{"formula": "monoclinic Al7P2As5", "sg": "Cm", "case": "neutral As vacancy defect (site 3 of 5), 42-atom supercell", "xc": "DD-RSH-CAM", "calculated widest gap near the Fermi level [eV]": 0.809, "calculated gap between filled and empty levels [eV]": 0.573, "net spin moment of the cell [μB]": 1, "largest spin moment on one atom [μB]": 0.067}
{"formula": "orthorhombic PbFe2HfO6", "sg": "Amm2", "xc": "DFT-HSE06", "remark": "not the ground state", "calculated widest gap near the Fermi level [eV]": 2.246, "calculated gap between filled and empty levels [eV]": 2.246, "largest spin moment on one atom [μB]": 3.953}
{"formula": "rhombohedral MgBiO3", "sg": "R3", "xc": "SCAN", "calculated widest gap near the Fermi level [eV]": 1.180, "calculated gap between filled and empty levels [eV]": 1.180}
{"formula": "orthorhombic In3Ga3Al2P8", "sg": "Pmm2", "xc": "DFT-HSE06", "calculated widest gap near the Fermi level [eV]": 2.124, "calculated gap between filled and empty levels [eV]": 2.124}
{"formula": "β-MgMoO4", "case": "substitutional Pd impurity at the Mo site (site 2 of 2), site fraction 1/4", "xc": "DSH", "calculated widest gap near the Fermi level [eV]": 4.331, "calculated gap between filled and empty levels [eV]": 4.331, "lab value": "undoped MgMoO4 (C2/m): band gap = 4.97 eV (single crystal, optical absorption edge)"}
{"formula": "monoclinic Be2Zn4SeTe5", "sg": "Cm", "case": "neutral Be vacancy defect (next to 4 Te), 36-atom supercell", "xc": "DFT-HSE06", "calculated widest gap near the Fermi level [eV]": 2.201, "calculated gap between filled and empty levels [eV]": 0.000}
{"formula": "beta-B3Si", "xc": "r2SCAN+D3(BJ)-ATM", "calculated widest gap near the Fermi level [eV]": 1.522, "calculated gap between filled and empty levels [eV]": 1.522, "lab value": "band gap = 2.0 eV (diffuse reflectance)"}
{"formula": "orthorhombic Mg2BiAsO6", "sg": "Cmcm", "xc": "DFT-PBEsol", "calculated widest gap near the Fermi level [eV]": 3.447, "calculated gap between filled and empty levels [eV]": 3.447}